DFT results

When NaPbSeCl (R3m) is calculated with DFT-PBEsol, the calculated band gap is 1.80 eV.
We ran HSEsol on ZrIn3 (I4/mmm) ((001) biaxial strain, ε = -1.2%) and found that its calculated band gap is 0.00 eV.
We ran r²SCAN+SOC on Sc2SiS (R-3m) and found that its calculated band gap is 0.00 eV.
We ran DFT (r2SCAN) on Sc3In2Al2N7 (R-3m) ((0001) biaxial strain, ε = +1%) and found that its calculated band gap is 1.12 eV.
We ran hybrid DFT (HSE06) on Lu2AsBi (R-3m) and found that its calculated band gap is 0.00 eV.
When Fr2K6Te3Se (Fmm2) is calculated with DFT (r2SCAN), the calculated band gap is 1.99 eV.
When In3PAs2 (Pmm2) is calculated with hybrid DFT (HSE06), the calculated band gap is 0.66 eV. In the lab, In3PAs2 (alloy, F-43m) shows a band gap of 0.7 eV (0 K, transmission edge and photoluminescence).
When GaAl2P2N (Imm2) is calculated with PBEsol0, the calculated band gap is 2.27 eV.
We ran DFT (r2SCAN) on VWPt2 (C2/m) and found that its calculated band gap is 0.00 eV.
When GaAlBSbP2 (C2) is calculated with DFT (LDA) (remark: doubtful: the gap is so narrow that the bands may be crossed or inverted), the calculated band gap is 0.10 eV.
We ran PBEsol+DMFT on BaNbAuAs2 (I-4m2) (keeping the BaNbNiAs2 lattice) and found that its calculated band gap is 0.00 eV.
We ran hybrid DFT (HSE06) on Pt3TeO2Se3 (Cm) and found that its calculated band gap is 0.98 eV.
We ran DFT (LDA) on CaAl2Cu4 (I4/mmm) and found that its calculated band gap is 0.00 eV.
When CoNiAgIr (Pmm2) (+0.5% [010] uniaxial strain) is calculated with DFT (r2SCAN), the calculated band gap is 0.00 eV.
We ran PBEsol+D3 on lanthanum fluoride selenide (P4/nmm) (keeping the LaSF lattice) and found that its calculated band gap is 1.02 eV. Experimentally, unstrained LaSeF (P4/nmm) has a band gap of 2.3 eV (powder, diffuse reflectance).
We ran DD-r²SCANH on LiHfIrGe (F-43m) and found that its calculated band gap is 1.81 eV.